1. BaAs₂B₂O₇ (space group No. 155): DFT (r2SCAN) ⟨ε∞⟩ 3.413, directionally averaged long-wavelength refractive index 1.848, Δn (ne − no) -0.124
2. MgLiP (space group No. 216), at the lattice parameters of LiMgAs: hybrid DFT (HSE06) calculated electronic band gap 2.23 eV [experiment: unstrained MgLiP (cubic MgAgAs type (C1b, half-Heusler), F-43m): band gap = 2.3 eV (powder, 300 K, UV-Vis diffuse reflectance)]
3. ScHfTaO6 (space group P42nm), +4.5% uniaxial strain along [100]: G0W0+BSE lowest direct exciton binding energy 0.535 eV, real part of the complex refractive index at 589 nm with excitonic effects 2.233
4. Sc5YN6 (space group Pmmm): PET-OMAD-S (machine-learned potential) (remark: without LO-TO splitting) highest optical phonon frequency at Γ 647 cm^-1
5. Ir₂LaBaGe₂ (space group No. 99): DFT (r2SCAN) ρλ figure of merit for c-axis transport 44.99 10⁻¹⁶ Ω m²
6. cubic SrF2 (space group Fm-3m), started as Pnma: DFT (r2SCAN) shear modulus (VRH average) 35.79 GPa, E_Hill 92.73 GPa, elastic constant C11 128.1 GPa, elastic constant C12 49.17 GPa, elastic constant C44 33.55 GPa, isotropic Poisson ratio (VRH) 0.295 [experiment: shear modulus = 34.6 GPa (fluorite, 300 K, Hill average of single-crystal constants, ultrasonic pulse), Young's modulus = 89.91 GPa (single crystal), C11 = 128.2 GPa (fluorite, single crystal, 77 K, ultrasonic), C12 = 44.6 GPa (at room temperature, on a single crystal), C44 = 31.9 GPa (298 K, ultrasonic pulse superposition), Poisson's ratio = 0.29 (cubic, 293 K, polycrystal average from single-crystal data)]
7. Al5P2Sb2As (space group P1): vdW-DF-C09 calculated electronic band gap 1.21 eV
8. ZnNiLa₂ (space group No. 38): PET-OMat-S (machine-learned potential) lowest zone-center optical phonon frequency (negative if imaginary) 52.82 cm^-1
9. AlN (space group No. 225), uniaxially strained by -0.8% along [111]: DFT (r2SCAN) ΔE vs. the undeformed cell 1.282 meV per atom, σ (uniaxial, tension positive) -5.871 GPa
10. AlLi₂H₅ (space group No. 123): DFT (r2SCAN) reciprocal of the direction-averaged inverse hole effective mass 0.783 mₑ
11. GaTi₆Sb (space group No. 200): mBEEF mean atomic volume 16.8 Å3/atom
12. Nb4AlSnC2 (space group P-6m2): hybrid DFT (HSE06) near-Fermi-level density of states (DOS, window half-width ≈ 0.2 eV) 0.367 states/eV per atom
13. FeLu₂KSe₆ (space group No. 148): DFT (r2SCAN) near-Fermi-level density of states (DOS, window half-width ≈ 0.2 eV) 0.589 states/eV per atom, spin polarization around the Fermi energy 45.76 %, highest spin magnetic moment among all atomic sites 3.479 Bohr magnetons
14. Sc₂O₂S (space group No. 164): PET-OMat-S+D3(BJ) (machine-learned potential) shear modulus (VRH average) 74.85 GPa, E_Hill 191.0 GPa, elastic constant C11 235.8 GPa, elastic constant C12 101.9 GPa, elastic constant C13 94.50 GPa, elastic constant C33 225.6 GPa
15. Al2NP (space group P-4m2): PBEsol+D4 shear sound speed (polycrystalline) 4.670 km s⁻¹, Debye temperature ΘD from the average sound velocity 637.4 K
16. ordered MgSn₀.₅Ge₀.₅P₂ (space group No. 82): DFT (PBEsol) lowest zone-center optical phonon frequency (negative if imaginary) 88.89 cm^-1, ⟨ε∞⟩ 9.622, isotropic average of the lattice thermal conductivity tensor at 300 K 13.14 W m-1 K-1, phonon thermal conductivity perpendicular to the c-axis at 300 K 12.72 W m-1 K-1, κL along the c axis at 300 K 13.97 W m-1 K-1, lattice thermal conductivity (κxx + κyy + κzz)/3 at 300 K with one isotope per element 13.68 W m-1 K-1
17. CsI₂ (space group No. 12), +2% equibiaxial strain in (100), other strain components zero: DFT (r2SCAN) ΔE vs. the undeformed cell 2.350 meV per atom, mean in-plane stress (negative in compression) 0.313 GPa
18. NiMo (space group No. 11): DFT (PBEsol) B0 264 GPa
19. IrNbGe (space group No. 187): vdW-DF-cx mean atomic volume 15.5 Å3/atom [experiment: IrNbGe (Pnma): volume = 15.52 Å³/atom (diffraction)]
20. ZnGaHf (space group No. 74), at the lattice parameters of HfGaAl: DFT (PBEsol) near-Fermi-level density of states (DOS, window half-width ≈ 0.2 eV) 0.564 states/eV per atom, directionally averaged bare plasma frequency 3.746 eV, ρ × λ (directional average) 14.81 10⁻¹⁶ Ω m²
21. Y2ScInN4 (space group P4/mmm), +3% biaxial strain in the (001) plane, other dimensions held: hybrid DFT (HSE06) calculated min. direct gap 0.453 eV, ΔE vs. the undeformed cell 29.42 meV per atom, mean in-plane stress (negative in compression) 10.97 GPa
22. CoMnSrAs₂ (space group No. 22): DFT-LDA (remark: doubtful: it includes the strain energy of another functional's geometry) E_f -0.65 eV atom⁻¹
23. K2NiF4-type SnBa₂O₄, uniaxially strained by -1% along [110]: r2SCANh+SOC calculated min. direct gap 4.609 eV
24. ZnNa₄AsP (space group No. 160): DFT (r2SCAN) E_f -0.53 eV atom⁻¹